Simulation summary

SevenNet-0 (machine-learned potential) run on Ta2Cr3 [I4/mmm] finished: isotropic shear modulus μ (Hill approximation) = 21.42 GPa, Hill Young's modulus EH = 62.30 GPa, elastic tensor component C11 = 329.9 GPa, elastic tensor component C12 = 201.6 GPa, elastic tensor component C13 = 194.9 GPa, elastic tensor component C33 = 242.8 GPa
Stillinger-Weber (force field) run on Zn4TeSSe2 [P1] finished: isotropic shear modulus μ (Hill approximation) = 33.74 GPa, Hill Young's modulus EH = 88.62 GPa, highest zone-center phonon frequency of the computed cell = 423.0 1/cm, total energy minus that of the Pm configuration in which 62% of pairs are unlike = -4.719 meV/atom, polycrystalline Poisson's ratio ν (Hill average) = 0.313, polycrystalline longitudinal sound velocity = 4.932 km s⁻¹
EAM (force field) run on Fe7Pt [I4/mmm] finished: isotropic shear modulus μ (Hill approximation) = 88.55 GPa, Hill Young's modulus EH = 232.1 GPa, elastic tensor component C11 = 354.0 GPa, elastic tensor component C12 = 94.25 GPa, elastic tensor component C13 = 169.2 GPa, elastic tensor component C33 = 265.6 GPa
Stillinger-Weber (force field) run on HgCd3STe3 [R3m] finished: isotropic shear modulus μ (Hill approximation) = 21.29 GPa, Hill Young's modulus EH = 55.41 GPa, elastic tensor component C11 = 76.91 GPa, elastic tensor component C12 = 32.27 GPa, elastic tensor component C13 = 29.79 GPa, elastic tensor component C33 = 81.28 GPa
MACE-MPA-0 (machine-learned potential) run on CaPbTe2 [P4/mmm] finished: isotropic shear modulus μ (Hill approximation) = 21.44 GPa, Hill Young's modulus EH = 53.87 GPa, elastic tensor component C11 = 62.17 GPa, elastic tensor component C12 = 33.35 GPa, elastic tensor component C13 = 14.28 GPa, elastic tensor component C33 = 83.52 GPa
DFT (r2SCAN) run on LiLuNiSi [F-43m], on the lattice of LiScNiSi finished: isotropic shear modulus μ (Hill approximation) = 86.10 GPa, Hill Young's modulus EH = 217.0 GPa, elastic tensor component C11 = 255.9 GPa, elastic tensor component C12 = 98.46 GPa, elastic tensor component C44 = 91.40 GPa
DFT-PBEsol run on Cd3HgSe4 [R3m] finished: isotropic shear modulus μ (Hill approximation) = 15.02 GPa, Hill Young's modulus EH = 41.10 GPa, elastic tensor component C11 = 77.00 GPa, elastic tensor component C12 = 41.91 GPa, elastic tensor component C13 = 36.90 GPa, elastic tensor component C33 = 80.88 GPa
SevenNet-l3i5 (machine-learned potential) run on Mn5S6 [P-31c] (remark: not the ground state) finished: isotropic shear modulus μ (Hill approximation) = 26.65 GPa, Hill Young's modulus EH = 69.58 GPa, elastic tensor component C11 = 87.36 GPa, elastic tensor component C12 = 37.96 GPa, elastic tensor component C13 = 40.61 GPa, elastic tensor component C33 = 134.6 GPa
PET-OMat-S (machine-learned potential) run on Ag6CdGa [P4/mmm] finished: isotropic shear modulus μ (Hill approximation) = 17.77 GPa, Hill Young's modulus EH = 49.56 GPa, elastic tensor component C11 = 86.04 GPa, elastic tensor component C12 = 74.91 GPa, elastic tensor component C13 = 72.96 GPa, elastic tensor component C33 = 89.98 GPa
MACE-MPA-0 (machine-learned potential) run on ZrPdAuIn [F-43m] finished: isotropic shear modulus μ (Hill approximation) = 34.73 GPa, Hill Young's modulus EH = 95.10 GPa, elastic tensor component C11 = 146.0 GPa, elastic tensor component C12 = 108.9 GPa, elastic tensor component C44 = 52.75 GPa, polycrystalline Poisson's ratio ν (Hill average) = 0.369
DFT-PBEsol run on ZnInAsS [R3m] finished: isotropic shear modulus μ (Hill approximation) = 26.84 GPa, Hill Young's modulus EH = 70.19 GPa, elastic tensor component C11 = 100.3 GPa, elastic tensor component C12 = 42.11 GPa, elastic tensor component C13 = 36.80 GPa, elastic tensor component C33 = 115.8 GPa
SevenNet-0 (machine-learned potential) run on Ba2SrHf3O9 [P4/mmm] finished: isotropic shear modulus μ (Hill approximation) = 96.85 GPa, Hill Young's modulus EH = 242.7 GPa, polycrystalline Poisson's ratio ν (Hill average) = 0.253, polycrystalline longitudinal sound velocity = 6.095 km s⁻¹, shear sound speed (polycrystalline) = 3.504 km s⁻¹, ΘD (elastic) = 473.8 K
MACE-MPA-0 (machine-learned potential) run on Mn5Tl2Al [I4/mmm] (remark: not the ground state; doubtful: it relaxed to a cell whose proportions differ from the given one's by over 8%) finished: isotropic shear modulus μ (Hill approximation) = 33.78 GPa, Hill Young's modulus EH = 89.12 GPa, elastic tensor component C11 = 128.6 GPa, elastic tensor component C12 = 36.29 GPa, elastic tensor component C13 = 76.27 GPa, elastic tensor component C33 = 110.8 GPa
PET-OMAD-S (machine-learned potential) run on MgZn3TeSe3 [Cm] finished: isotropic shear modulus μ (Hill approximation) = 21.05 GPa, Hill Young's modulus EH = 55.76 GPa, polycrystalline Poisson's ratio ν (Hill average) = 0.324, polycrystalline longitudinal sound velocity = 4.062 km s⁻¹, shear sound speed (polycrystalline) = 2.071 km s⁻¹, ΘD (elastic) = 237.1 K
DFT-PBEsol run on Cs2KInF6 [Fm-3m], on the lattice of Cs2KNiF6 finished: isotropic shear modulus μ (Hill approximation) = 23.78 GPa, Hill Young's modulus EH = 63.71 GPa, elastic tensor component C11 = 132.3 GPa, elastic tensor component C12 = 33.06 GPa, elastic tensor component C44 = 13.81 GPa
PET-OMat-S (machine-learned potential) run on TiSn3S6Se2 [C2] finished: isotropic shear modulus μ (Hill approximation) = 23.09 GPa, Hill Young's modulus EH = 57.33 GPa, polycrystalline Poisson's ratio ν (Hill average) = 0.242, polycrystalline longitudinal sound velocity = 3.973 km s⁻¹, shear sound speed (polycrystalline) = 2.319 km s⁻¹, ΘD (elastic) = 264.3 K
r²SCAN+rVV10 run on lead sulfide [I4/mmm] finished: isotropic shear modulus μ (Hill approximation) = 32.82 GPa, Hill Young's modulus EH = 83.36 GPa, polycrystalline Poisson's ratio ν (Hill average) = 0.270; vs measured: PbS (Fm-3m): shear modulus = 31.9 GPa (295 K, Voigt-Reuss-Hill average of measured elastic constants), Poisson's ratio = 0.276 (isotropic average of measured elastic constants); PbS (rock salt, Fm-3m): Young's modulus = 70.2 GPa (ultrasonic sound velocity)
PET-MAD-S 1.6 (machine-learned potential) run on CsMg4N2As [P4/mmm] finished: isotropic shear modulus μ (Hill approximation) = 26.82 GPa, Hill Young's modulus EH = 66.42 GPa, elastic tensor component C11 = 143.4 GPa, elastic tensor component C12 = 13.06 GPa, elastic tensor component C13 = 5.35 GPa, elastic tensor component C33 = 69.97 GPa
PET-OMat-S (machine-learned potential) run on CoNi5 [Amm2] finished: isotropic shear modulus μ (Hill approximation) = 83.56 GPa, Hill Young's modulus EH = 219.9 GPa, polycrystalline Poisson's ratio ν (Hill average) = 0.316, polycrystalline longitudinal sound velocity = 5.867 km s⁻¹, shear sound speed (polycrystalline) = 3.044 km s⁻¹, ΘD (elastic) = 458.7 K
PET-OMat-S (machine-learned potential) run on Ti2TaC [P63/mmc] (remark: doubtful: the cell is unstable against strain in DFT) finished: isotropic shear modulus μ (Hill approximation) = 29.59 GPa, Hill Young's modulus EH = 83.52 GPa, elastic tensor component C11 = 224.9 GPa, elastic tensor component C12 = 187.1 GPa, elastic tensor component C13 = 86.69 GPa, elastic tensor component C33 = 250.2 GPa
PET-OMat-S (machine-learned potential) run on MnNi10 [C2/m] finished: isotropic shear modulus μ (Hill approximation) = 89.61 GPa, Hill Young's modulus EH = 230.5 GPa, polycrystalline Poisson's ratio ν (Hill average) = 0.286, polycrystalline longitudinal sound velocity = 5.814 km s⁻¹, shear sound speed (polycrystalline) = 3.181 km s⁻¹, ΘD (elastic) = 475.7 K
PET-OMat-S (machine-learned potential) run on NbNi2 [Fd-3m] finished: isotropic shear modulus μ (Hill approximation) = 85.50 GPa, Hill Young's modulus EH = 224.2 GPa, elastic tensor component C11 = 298.0 GPa, elastic tensor component C12 = 147.8 GPa, elastic tensor component C44 = 93.25 GPa, polycrystalline Poisson's ratio ν (Hill average) = 0.311
PET-OMat-S (machine-learned potential) run on NdCuCoP2 [I-4m2] finished: isotropic shear modulus μ (Hill approximation) = 65.01 GPa, Hill Young's modulus EH = 162.9 GPa, elastic tensor component C11 = 229.4 GPa, elastic tensor component C12 = 64.87 GPa, elastic tensor component C13 = 79.00 GPa, elastic tensor component C33 = 122.6 GPa
rev-vdW-DF2 run on tin monoxide [Pnma] finished: isotropic shear modulus μ (Hill approximation) = 12.16 GPa, Hill Young's modulus EH = 29.86 GPa, polycrystalline Poisson's ratio ν (Hill average) = 0.228